Computed values

With r2SCAN, we obtain for La2SnO (P4/nmm) (remark: without scattering by electrons; metallic, and in good metals electrons carry most of the heat; the lattice part leaves out scattering by electrons, so may be too high) a BTE-calculated LTC along the a axis at 300 K using r2SCAN of 8.07 W/m·K, a κ_L along b at 300 K (r2SCAN, phonon BTE) of 8.07 W/m·K, a κ_L along c at 300 K (r2SCAN-BTE) of 3.28 W/m·K, an average lattice thermal conductivity κ_L at 300 K without isotope scattering (Boltzmann transport equation, r2SCAN) of 6.59 W/m·K and a maximum directional lattice thermal conductivity at 300 K from the Boltzmann transport equation with r2SCAN of 8.07 W/m·K.
Calculations on potassium tetratitanate (K2Ti4O9) (C2/m) with r2SCAN yield a BTE-calculated LTC along the a axis at 300 K using r2SCAN of 1.21 W/m·K, a κ_L along b at 300 K (r2SCAN, phonon BTE) of 4.22 W/m·K, a κ_L along c at 300 K (r2SCAN-BTE) of 2.21 W/m·K, a phonon mean free path at which the normalized cumulative κ_L reaches 0.5 (BTE with r2SCAN, T = 300 K) of 6.3 nm, an average lattice thermal conductivity κ_L at 300 K without isotope scattering (Boltzmann transport equation, r2SCAN) of 2.53 W/m·K and a Γ_4ph/Γ_total of heat-carrying phonons at 300 K (r2SCAN, BTE) of 10.6 %.
With r2SCAN, we obtain for jervisite (NaScSi2O6) a BTE-calculated LTC along the a axis at 300 K using r2SCAN of 4.09 W/m·K, a κ_L along b at 300 K (r2SCAN, phonon BTE) of 3.86 W/m·K, a κ_L along c at 300 K (r2SCAN-BTE) of 6.66 W/m·K, a phonon mean free path at which the normalized cumulative κ_L reaches 0.5 (BTE with r2SCAN, T = 300 K) of 11.8 nm, an average lattice thermal conductivity κ_L at 300 K without isotope scattering (Boltzmann transport equation, r2SCAN) of 4.87 W/m·K and a Γ_4ph/Γ_total of heat-carrying phonons at 300 K (r2SCAN, BTE) of 11.8 %.
With r2SCAN+rVV10, we obtain for ZnSiSb2 (I-42d) a BTE-calculated LTC along the a axis at 300 K using r2SCAN of 21.71 W/m·K, a κ_L along b at 300 K (r2SCAN, phonon BTE) of 21.71 W/m·K, a κ_L along c at 300 K (r2SCAN-BTE) of 20.55 W/m·K, a phonon mean free path at which the normalized cumulative κ_L reaches 0.5 (BTE with r2SCAN, T = 300 K) of 441.1 nm, an average lattice thermal conductivity κ_L at 300 K without isotope scattering (Boltzmann transport equation, r2SCAN) of 21.87 W/m·K and a Γ_4ph/Γ_total of heat-carrying phonons at 300 K (r2SCAN, BTE) of 15.2 %.
Calculations on SrAgTeF (P4/nmm) with r2SCAN+rVV10 yield a BTE-calculated LTC along the a axis at 300 K using r2SCAN of 1.06 W/m·K, a κ_L along b at 300 K (r2SCAN, phonon BTE) of 1.06 W/m·K, a κ_L along c at 300 K (r2SCAN-BTE) of 0.73 W/m·K, a phonon mean free path at which the normalized cumulative κ_L reaches 0.5 (BTE with r2SCAN, T = 300 K) of 4.6 nm, an average lattice thermal conductivity κ_L at 300 K without isotope scattering (Boltzmann transport equation, r2SCAN) of 0.95 W/m·K and a Γ_4ph/Γ_total of heat-carrying phonons at 300 K (r2SCAN, BTE) of 23.8 %.
With r2SCAN, we obtain for Be2GeSiP4 (I-4) a BTE-calculated LTC along the a axis at 300 K using r2SCAN of 77.70 W/m·K, a κ_L along b at 300 K (r2SCAN, phonon BTE) of 77.70 W/m·K, a κ_L along c at 300 K (r2SCAN-BTE) of 72.40 W/m·K, a phonon mean free path at which the normalized cumulative κ_L reaches 0.5 (BTE with r2SCAN, T = 300 K) of 614.0 nm, an average lattice thermal conductivity κ_L at 300 K without isotope scattering (Boltzmann transport equation, r2SCAN) of 85.16 W/m·K and a Γ_4ph/Γ_total of heat-carrying phonons at 300 K (r2SCAN, BTE) of 4.3 %.
Calculations on elpasolite Rb2NaAlF6 with r2SCAN yield a BTE-calculated LTC along the a axis at 300 K using r2SCAN of 2.93 W/m·K, a κ_L along b at 300 K (r2SCAN, phonon BTE) of 2.93 W/m·K, a κ_L along c at 300 K (r2SCAN-BTE) of 2.93 W/m·K, a phonon mean free path at which the normalized cumulative κ_L reaches 0.5 (BTE with r2SCAN, T = 300 K) of 22.3 nm, an average lattice thermal conductivity κ_L at 300 K without isotope scattering (Boltzmann transport equation, r2SCAN) of 2.94 W/m·K and a Γ_4ph/Γ_total of heat-carrying phonons at 300 K (r2SCAN, BTE) of 16.8 %.
Calculations on AlSiCN (P3m1) with r2SCAN yield a BTE-calculated LTC along the a axis at 300 K using r2SCAN of 334.35 W/m·K, a κ_L along b at 300 K (r2SCAN, phonon BTE) of 334.35 W/m·K, a κ_L along c at 300 K (r2SCAN-BTE) of 231.93 W/m·K, a phonon mean free path at which the normalized cumulative κ_L reaches 0.5 (BTE with r2SCAN, T = 300 K) of 461.4 nm, an average lattice thermal conductivity κ_L at 300 K without isotope scattering (Boltzmann transport equation, r2SCAN) of 308.02 W/m·K and a Γ_4ph/Γ_total of heat-carrying phonons at 300 K (r2SCAN, BTE) of 1.6 %.
With r2SCAN+rVV10, we obtain for Si2Te (Cmcm) (remark: without scattering by electrons) a BTE-calculated LTC along the a axis at 300 K using r2SCAN of 25.11 W/m·K, a κ_L along b at 300 K (r2SCAN, phonon BTE) of 1.29 W/m·K, a κ_L along c at 300 K (r2SCAN-BTE) of 17.29 W/m·K, an average lattice thermal conductivity κ_L at 300 K without isotope scattering (Boltzmann transport equation, r2SCAN) of 15.79 W/m·K and a maximum directional lattice thermal conductivity at 300 K from the Boltzmann transport equation with r2SCAN of 25.11 W/m·K.
With r2SCAN, we obtain for LiBaSb (P6_3/mmc) a BTE-calculated LTC along the a axis at 300 K using r2SCAN of 3.70 W/m·K, a κ_L along b at 300 K (r2SCAN, phonon BTE) of 3.70 W/m·K, a κ_L along c at 300 K (r2SCAN-BTE) of 3.16 W/m·K, a phonon mean free path at which the normalized cumulative κ_L reaches 0.5 (BTE with r2SCAN, T = 300 K) of 25.2 nm, an average lattice thermal conductivity κ_L at 300 K without isotope scattering (Boltzmann transport equation, r2SCAN) of 3.61 W/m·K and a Γ_4ph/Γ_total of heat-carrying phonons at 300 K (r2SCAN, BTE) of 26.4 %.
With r2SCAN+rVV10, we obtain for MgZn2P2 (P-3m1) a BTE-calculated LTC along the a axis at 300 K using r2SCAN of 4.34 W/m·K, a κ_L along b at 300 K (r2SCAN, phonon BTE) of 4.34 W/m·K, a κ_L along c at 300 K (r2SCAN-BTE) of 3.07 W/m·K, a phonon mean free path at which the normalized cumulative κ_L reaches 0.5 (BTE with r2SCAN, T = 300 K) of 22.4 nm, an average lattice thermal conductivity κ_L at 300 K without isotope scattering (Boltzmann transport equation, r2SCAN) of 3.98 W/m·K and a Γ_4ph/Γ_total of heat-carrying phonons at 300 K (r2SCAN, BTE) of 10.4 %.
With r2SCAN, we obtain for Ca3GaAs3 (Pnma) a BTE-calculated LTC along the a axis at 300 K using r2SCAN of 1.52 W/m·K, a κ_L along b at 300 K (r2SCAN, phonon BTE) of 3.06 W/m·K, a κ_L along c at 300 K (r2SCAN-BTE) of 1.29 W/m·K, a phonon mean free path at which the normalized cumulative κ_L reaches 0.5 (BTE with r2SCAN, T = 300 K) of 14.4 nm, an average lattice thermal conductivity κ_L at 300 K without isotope scattering (Boltzmann transport equation, r2SCAN) of 1.97 W/m·K and a Γ_4ph/Γ_total of heat-carrying phonons at 300 K (r2SCAN, BTE) of 6.1 %.
With r2SCAN, we obtain for AgIn2AsTe2 (I-4m2) (remark: without scattering by electrons) a BTE-calculated LTC along the a axis at 300 K using r2SCAN of 2.83 W/m·K, a κ_L along b at 300 K (r2SCAN, phonon BTE) of 2.83 W/m·K, a κ_L along c at 300 K (r2SCAN-BTE) of 1.63 W/m·K, an average lattice thermal conductivity κ_L at 300 K without isotope scattering (Boltzmann transport equation, r2SCAN) of 2.44 W/m·K and a maximum directional lattice thermal conductivity at 300 K from the Boltzmann transport equation with r2SCAN of 2.83 W/m·K.
Calculations on Ga4GeSb2S (I-42m) with r2SCAN+rVV10 yield a BTE-calculated LTC along the a axis at 300 K using r2SCAN of 8.91 W/m·K, a κ_L along b at 300 K (r2SCAN, phonon BTE) of 8.91 W/m·K, a κ_L along c at 300 K (r2SCAN-BTE) of 8.05 W/m·K, a phonon mean free path at which the normalized cumulative κ_L reaches 0.5 (BTE with r2SCAN, T = 300 K) of 114.7 nm, an average lattice thermal conductivity κ_L at 300 K without isotope scattering (Boltzmann transport equation, r2SCAN) of 8.73 W/m·K and a Γ_4ph/Γ_total of heat-carrying phonons at 300 K (r2SCAN, BTE) of 11.4 %.
Calculations on RaMn2As2 (I4/mmm) with r2SCAN (remark: without scattering by spins) yield a BTE-calculated LTC along the a axis at 300 K using r2SCAN of 4.28 W/m·K, a κ_L along b at 300 K (r2SCAN, phonon BTE) of 4.28 W/m·K, a κ_L along c at 300 K (r2SCAN-BTE) of 2.60 W/m·K, an average lattice thermal conductivity κ_L at 300 K without isotope scattering (Boltzmann transport equation, r2SCAN) of 3.72 W/m·K and a maximum directional lattice thermal conductivity at 300 K from the Boltzmann transport equation with r2SCAN of 4.28 W/m·K.
Calculations on calcium gallogermanate (Ca3Ga2Ge4O14) (C2) with r2SCAN yield a BTE-calculated LTC along the a axis at 300 K using r2SCAN of 1.35 W/m·K, a κ_L along b at 300 K (r2SCAN, phonon BTE) of 1.20 W/m·K, a κ_L along c at 300 K (r2SCAN-BTE) of 1.60 W/m·K, a phonon mean free path at which the normalized cumulative κ_L reaches 0.5 (BTE with r2SCAN, T = 300 K) of 1.9 nm, an average lattice thermal conductivity κ_L at 300 K without isotope scattering (Boltzmann transport equation, r2SCAN) of 1.38 W/m·K and a Γ_4ph/Γ_total of heat-carrying phonons at 300 K (r2SCAN, BTE) of 29.5 %.
With r2SCAN, we obtain for SrYScTe4 (P2/m) a BTE-calculated LTC along the a axis at 300 K using r2SCAN of 3.14 W/m·K, a κ_L along b at 300 K (r2SCAN, phonon BTE) of 3.32 W/m·K, a κ_L along c at 300 K (r2SCAN-BTE) of 1.96 W/m·K, a phonon mean free path at which the normalized cumulative κ_L reaches 0.5 (BTE with r2SCAN, T = 300 K) of 21.0 nm, an average lattice thermal conductivity κ_L at 300 K without isotope scattering (Boltzmann transport equation, r2SCAN) of 2.76 W/m·K and a Γ_4ph/Γ_total of heat-carrying phonons at 300 K (r2SCAN, BTE) of 6.4 %.
Calculations on Ga4SnSb2Te (I-42m) with r2SCAN+rVV10 yield a BTE-calculated LTC along the a axis at 300 K using r2SCAN of 14.90 W/m·K, a κ_L along b at 300 K (r2SCAN, phonon BTE) of 14.90 W/m·K, a κ_L along c at 300 K (r2SCAN-BTE) of 13.33 W/m·K, a phonon mean free path at which the normalized cumulative κ_L reaches 0.5 (BTE with r2SCAN, T = 300 K) of 184.8 nm, an average lattice thermal conductivity κ_L at 300 K without isotope scattering (Boltzmann transport equation, r2SCAN) of 14.64 W/m·K and a Γ_4ph/Γ_total of heat-carrying phonons at 300 K (r2SCAN, BTE) of 12.7 %.
Calculations on GaTe (R3m) with r2SCAN+D4 yield a BTE-calculated LTC along the a axis at 300 K using r2SCAN of 18.53 W/m·K, a κ_L along b at 300 K (r2SCAN, phonon BTE) of 18.53 W/m·K, a κ_L along c at 300 K (r2SCAN-BTE) of 1.38 W/m·K, a Γ_4ph/Γ_total of heat-carrying phonons at 300 K (r2SCAN, BTE) of 12.2 %, a phonon mean free path at which the normalized cumulative κ_L reaches 0.5 (BTE with r2SCAN, T = 300 K) of 117.8 nm and an average lattice thermal conductivity κ_L at 300 K without isotope scattering (Boltzmann transport equation, r2SCAN) of 13.43 W/m·K. In experiments on GaTe (C2/m), the thermal conductivity is 8 W/(m K) (single crystal, 300 K, laser flash).
Calculations on bismuth orthotantalate (BiTaO4) (P-1) with r2SCAN yield a BTE-calculated LTC along the a axis at 300 K using r2SCAN of 1.96 W/m·K, a κ_L along b at 300 K (r2SCAN, phonon BTE) of 1.79 W/m·K, a κ_L along c at 300 K (r2SCAN-BTE) of 2.38 W/m·K, a phonon mean free path at which the normalized cumulative κ_L reaches 0.5 (BTE with r2SCAN, T = 300 K) of 6.5 nm, an average lattice thermal conductivity κ_L at 300 K without isotope scattering (Boltzmann transport equation, r2SCAN) of 2.03 W/m·K and a Γ_4ph/Γ_total of heat-carrying phonons at 300 K (r2SCAN, BTE) of 13.1 %.
Calculations on olivine-type Mg2GeSe4 with r2SCAN+rVV10 yield a BTE-calculated LTC along the a axis at 300 K using r2SCAN of 2.21 W/m·K, a κ_L along b at 300 K (r2SCAN, phonon BTE) of 3.12 W/m·K, a κ_L along c at 300 K (r2SCAN-BTE) of 4.13 W/m·K, a phonon mean free path at which the normalized cumulative κ_L reaches 0.5 (BTE with r2SCAN, T = 300 K) of 45.1 nm, an average lattice thermal conductivity κ_L at 300 K without isotope scattering (Boltzmann transport equation, r2SCAN) of 3.22 W/m·K and a Γ_4ph/Γ_total of heat-carrying phonons at 300 K (r2SCAN, BTE) of 5.9 %.
With r2SCAN, we obtain for cubic AgIn5S8 a BTE-calculated LTC along the a axis at 300 K using r2SCAN of 2.30 W/m·K, a κ_L along b at 300 K (r2SCAN, phonon BTE) of 2.30 W/m·K, a κ_L along c at 300 K (r2SCAN-BTE) of 2.30 W/m·K, a phonon mean free path at which the normalized cumulative κ_L reaches 0.5 (BTE with r2SCAN, T = 300 K) of 61.5 nm, an average lattice thermal conductivity κ_L at 300 K without isotope scattering (Boltzmann transport equation, r2SCAN) of 2.30 W/m·K and a Γ_4ph/Γ_total of heat-carrying phonons at 300 K (r2SCAN, BTE) of 9.4 %. In experiments on AgIn5S8 (alloy, Fd-3m), the thermal conductivity is 2.6 W/(m K) (300 K, absolute steady-state method).
With r2SCAN, we obtain for Na2Sb4O11 (R-3c) a BTE-calculated LTC along the a axis at 300 K using r2SCAN of 3.39 W/m·K, a κ_L along b at 300 K (r2SCAN, phonon BTE) of 3.39 W/m·K, a κ_L along c at 300 K (r2SCAN-BTE) of 5.00 W/m·K, a phonon mean free path at which the normalized cumulative κ_L reaches 0.5 (BTE with r2SCAN, T = 300 K) of 32.9 nm, an average lattice thermal conductivity κ_L at 300 K without isotope scattering (Boltzmann transport equation, r2SCAN) of 3.94 W/m·K and a Γ_4ph/Γ_total of heat-carrying phonons at 300 K (r2SCAN, BTE) of 11.4 %.
With r2SCAN, we obtain for CdGaSbTe (R3m) a BTE-calculated LTC along the a axis at 300 K using r2SCAN of 7.90 W/m·K, a κ_L along b at 300 K (r2SCAN, phonon BTE) of 7.90 W/m·K, a κ_L along c at 300 K (r2SCAN-BTE) of 6.16 W/m·K, a phonon mean free path at which the normalized cumulative κ_L reaches 0.5 (BTE with r2SCAN, T = 300 K) of 60.2 nm, an average lattice thermal conductivity κ_L at 300 K without isotope scattering (Boltzmann transport equation, r2SCAN) of 7.47 W/m·K and a Γ_4ph/Γ_total of heat-carrying phonons at 300 K (r2SCAN, BTE) of 19.6 %.